Ag3Hg in Pm-3m
functional: revPBE
average volume per atom: 19.2 Å3/atom

L12 Pd3Sn in Pm-3m, +0.5% uniaxial deformation along [111]
functional: GGA-PBE
computed VBM–CBM gap: 0.00 eV

Cs2NaBiI6 in P4/mmm, P4/mmm site ordering, fraction of unlike pairs = 67%
functional: PET-OMat-S (machine-learned potential)
average volume per atom: 49.6 Å3/atom

ordered W0.75Mo0.25O3 in I4mm, +2% uniaxial deformation along [110]
functional: GGA-PBE
remark: doubtful: the gap is so narrow that the bands may be inverted
m_e*: 0.23 m0

NaTlF4 in R-3m
functional: PET-MAD-S 1.6 (machine-learned potential)
lowest zone-center optical phonon frequency (negative if imaginary): 103.8 cm^-1

SrNi2Ge2 in I4/mmm
functional: PET-OMAD-S (machine-learned potential)
average volume per atom: 17.3 Å3/atom

TaNbC2 in P4/mmm
functional: PET-OMAD-S (machine-learned potential)
bulk modulus K: 290 GPa

Al3InP4 in P-43m, -1% uniaxial strain along [001]
functional: GGA-PBE
computed direct band gap: 1.673 eV

CeNiSn in P63/mmc, at 0.5 gigapascals
functional: PET-OMat-S (machine-learned potential)
average volume per atom: 21.9 Å3/atom
experimental value: CeNiSn (Pnma) at ambient pressure: volume = 21.77 Å³/atom (diffraction)

ordered Sc0.75Al0.25N in R-3m, +1.5% biaxial strain parallel to (10-10), zero out-of-plane strain
functional: GGA-PBE
E_strain: 7.567 meV/atom
average in-plane stress (tensile positive): 7.269 GPa

B2 CoFe in Pm-3m
functional: GGA-PBEsol
remark: doubtful
N(E) within ~0.2 eV of E_F: 0.685 states/eV per atom
average band velocity magnitude at E_F: 3.509 10⁵ m/s

CdS in P63mc, (10-10) plane strained biaxially by +1%
functional: GGA-PBE
average volume per atom: 26.4 Å3/atom
experimental value: unstrained CdS (F-43m): volume = 24.81 Å³/atom (diffraction)

Ta5NbN6 in Imm2, (001) plane strained biaxially by -0.8%
functional: GGA-PBE
longest Nb–X distance (X = first-shell neighbor): 2.067 Å
out-of-plane strain ε_⊥ for the (001) orientation: 0.564 %

HfNb3Si4 in Pm
functional: r²SCAN
remark: doubtful: it includes the strain energy of another functional's geometry
formation energy from the elements: -0.64 eV/atom

ordered Ga0.5Al1.5O3 in R3
functional: HSE06@PBE
computed VBM–CBM gap: 7.06 eV
experimental value: Ga0.5Al1.5O3 (alloy, R-3c): band gap = 7.88 eV (film, XPS energy-loss onset)

Ge4S2SeTe in Pm
functional: DFT-LDA
remark: doubtful: it includes the strain energy of another functional's geometry
formation energy from the elements: -0.20 eV/atom

GaAl3P3As in R3m, -1.2% uniaxial deformation along [0001]
functional: MACE-MPA-0 (machine-learned potential)
E_strain: 1.356 meV/atom
σ (uniaxial, tension positive): -1.700 GPa

LaNi2SnSi in I4mm
functional: r²SCAN
computed VBM–CBM gap: 0.00 eV

zinc-blende InP in F-43m, (001) plane strained biaxially by +3%
functional: GW (G₀W₀@PBE)
computed direct band gap: 0.843 eV
experimental value: unstrained InP (sphalerite, F-43m): band gap = 1.35 eV (at Γ)

Rb3TiF7 in P4/mbm, -1% uniaxial deformation along [100]
functional: GGA-PBE
computed VBM–CBM gap: 3.10 eV

NbSSe in P-6m2
functional: PBE+D3(BJ)
a: 3.361 Å
c-axis length: 23.69 Å
density: 5.846 g/cm3
average nearest-neighbour interatomic distance: 2.518 Å
shortest Nb nearest-neighbour distance: 2.462 Å
longest Nb–X distance (X = first-shell neighbor): 2.596 Å

ordered ZrS0.5Se1.5, ultrathin sheet, constrained to the Mo2SSe3 lattice
functional: DFT-LDA
remark: doubtful
N(E) within ~0.2 eV of E_F: 0.438 states/eV per atom

HfSSe in P3m1, +3% biaxial strain parallel to (0001), zero out-of-plane strain
functional: r²SCAN+D3(BJ)
m_e*: 0.64 m0

La2PbSnO6 in R-3, constrained to the La2PbTiO6 lattice
functional: GGA-PBEsol
computed VBM–CBM gap: 1.79 eV

Al2CS in P3m1
functional: DFT-LDA
hole effective mass m_h* harmonically averaged over directions: 0.551 m0
Voigt–Reuss–Hill shear modulus: 62.02 GPa
Young's modulus (Voigt–Reuss–Hill average): 154.5 GPa
C11: 231.1 GPa
C12: 72.20 GPa

Sr2H2ClBr in P4mm
functional: SevenNet-l3i5 (machine-learned potential)
formation energy from the elements: -1.50 eV/atom

GaAl6P7 in I-4m2
functional: GGA-PBE
formation energy from the elements: -0.62 eV/atom

ordered Sc0.5In0.5N in Pmmm
functional: revPBE
remark: doubtful: it includes the strain energy of another functional's geometry
formation energy from the elements: -0.61 eV/atom

orthorhombic NaBF4
functional: r²SCAN
low-frequency dielectric constant: 4.1

CuNiCl4 in Cmmm, constrained to the CuFeCl4 lattice
functional: GGA-PBEsol
computed VBM–CBM gap: 0.00 eV

WTeS6 in R-3
functional: PET-OMAD-S (machine-learned potential)
lowest zone-center optical phonon frequency (negative if imaginary): 69.96 cm^-1

InGa2SbBi2 in P3m1, (0001) plane strained biaxially by -0.75%
functional: r²SCAN
a: 4.510 Å
c-axis length: 11.16 Å
density: 6.706 g/cm3
average nearest-neighbour interatomic distance: 2.728 Å
shortest Bi nearest-neighbour distance: 2.747 Å
longest Bi–X distance (X = first-shell neighbor): 2.918 Å